Simulation summary

## Ti₂Sn₃O₁₀ [Cmmm]
DFT-PBE results
remark: without LO-TO splitting
maximum zone-center phonon frequency (no LO-TO splitting): 729 1/cm

## nickelous iodide (NiI₂) [C2/m], -1.6% uniaxial strain parallel to [100]
rVV10 results
net magnetization: 0.00 μB per atom

## elemental silicon-XII
GFN1-xTB (tight binding) results
aggregate shear-wave velocity V_S: 4.303 km s⁻¹
elastic-constant Debye temperature T_D: 524.9 K
lab value: Si (Fd-3m): transverse speed of sound 5.4 km/s; Si (diamond type, Fd-3m): Debye temperature 625 K

## layered perovskite dipotassium nickel tetrafluoride
DFT-PBEsol results
mean atomic volume: 14.8 Å3/atom
lab value: volume 15.06 Å³/atom (diffraction)